crystal  space group  system  method  remark  result  experimental value
GaRaAs  P3m1, #156  -  HISS  -  calculated smallest direct gap 1.005 eV; hole mass (harmonic mean over directions) 0.241 m_e  -
Lu₂CAt₂  P3̄m1, #164  2D sheet, 2-layer slab  HSE06+D3  -  calculated smallest direct gap 1.782 eV  -
Ga₄In₂Te₃Se₃  Cm, #8  2D sheet, 2-layer slab  HSE06+D3(BJ)  -  calculated smallest direct gap 2.002 eV  -
ordered Ge₀.₅Si₀.₅O₂(010) slab  Cmmm, #65  6.1 Å thick film  r2SCAN meta-GGA  -  calculated smallest direct gap 3.341 eV  -
Rh2O3  Pbcn  -  HSE06 hybrid DFT  -  calculated smallest direct gap 2.618 eV  Rh2O3 (III, Pbca): band gap = 1.2 eV
W2RuSe4  P-1  -  r2SCAN meta-GGA  -  calculated smallest direct gap 0.705 eV  -
CuLaSrSe₃  P2₁/m, #11  -  r2SCAN meta-GGA  -  calculated smallest direct gap 0.901 eV  -
Cd₂Tl₃I₇(010) slab  Pbam, #55  22.1 Å thick film  DFT (PBEsol)  -  calculated smallest direct gap 1.772 eV  -
CaLi₄Sb₂  R3̄m, #166  -  r2SCAN meta-GGA  -  calculated smallest direct gap 2.031 eV  -
half-Heusler IrTiAs(110) slab  -  4.2 Å thick film  HISS+SOC  -  calculated smallest direct gap 0.697 eV  -
GaIn₃P₂Sb₂(112̄0) slab  R3m, #160  10.8 Å thick film  DFT-LDA  -  calculated smallest direct gap 0.719 eV  -
ordered Cd₀.₂₅Zn₀.₇₅O  I4̄2m, #121  -  HSE06 hybrid DFT  -  calculated smallest direct gap 1.881 eV  Cd0.25Zn0.75O (alloy, P63mc): band gap = 2.46 eV (film, near-band-edge luminescence)
Al₂Ga₃N₂As₃(112̄0) slab  R3m, #160  3.7 Å thick film  HSE03  -  calculated smallest direct gap 2.781 eV  -
Ge₉C  -  (010)-oriented film, thickness: approx. 8 Å  MS-PBEl  -  calculated smallest direct gap 0.215 eV  -
Bi₃SbSe₆(010) slab  P2₁/m, #11  8.2 Å thick film  HSE06 hybrid DFT  -  calculated smallest direct gap 1.980 eV  -
Cd₂OSe(110) slab  I4̄2d, #122  3.9 Å thick film  HISS  -  calculated smallest direct gap 3.374 eV  -
KHO  P21/c  -  DFT-LDA  -  calculated smallest direct gap 3.665 eV  -
PdRb₂F₆(111) slab  Fm3̄m, #225  19.8 Å thick film  BEEF-vdW  -  calculated smallest direct gap 2.441 eV  -
Sn₂Si₅C(010) slab  Cm, #8  7.7 Å thick film  HSE06 hybrid DFT  doubtful  calculated smallest direct gap 0.520 eV  -
Zn₂HgSSe₂(010) slab  Cm, #8  6.0 Å thick film  WC  -  calculated smallest direct gap 1.792 eV  -
Sc2CF2  P-3m1  sheet, 2 layers  DFT-LDA  -  calculated smallest direct gap 1.335 eV  -
LiSrAs  Pnma  (010) surface, 6.7 Å film  PBEsol+D3  -  calculated smallest direct gap 1.242 eV  -
ZnMg₂S₂Se(110) slab  Cmc2₁, #36  18.0 Å thick film  SCAN+rVV10  -  calculated smallest direct gap 3.366 eV  -
Cd4S3Te  R3m  (11-20) surface, 4.2 Å film  r2SCAN meta-GGA  -  calculated smallest direct gap 2.472 eV  -
Sc₂SbBi(100) slab  Pbcm, #57  8.3 Å thick film  HISS  doubtful  calculated smallest direct gap 0.397 eV  -
Al₂CuAgS₄(100) slab  I4̄2m, #121  13.3 Å thick film  HSE06 hybrid DFT  -  calculated smallest direct gap 1.931 eV  -
SrTiO3  R-3  -  HSE06 hybrid DFT  -  calculated smallest direct gap 5.450 eV  SrTiO3 (cubic perovskite): smallest direct gap = 3.75 eV (Γ-Γ)
Zn₂HgMgTe₄(112̄0) slab  P3m1, #156  4.4 Å thick film  HSE06 hybrid DFT  -  calculated smallest direct gap 3.129 eV  -
P₄N₆O  Pnnm, #58  -  r2SCAN meta-GGA  -  calculated smallest direct gap 5.421 eV  -
wurtzite boron phosphide(101̄0) slab  P6₃mc, #186  11.0 Å thick film  HSE06@PBE  -  calculated smallest direct gap 2.338 eV  BP (F-43m): smallest direct gap = 4.25 eV (film, photo- and electroreflectance)
Al₃BNP₃(010) slab  Cm, #8  3.5 Å thick film  HSE06 hybrid DFT  -  calculated smallest direct gap 3.149 eV  -
CdZn3S3Se  Cm  (010) surface, 7.8 Å film  HSE06 hybrid DFT  -  calculated smallest direct gap 3.325 eV  -